C14H16NiO2P2Se4 (P-1): theory against experiment

Volume. Calculations give 11.73 Å³/atom with r2SCAN+rVV10. In the lab it is 12.31 Å³/atom (125 K, diffraction).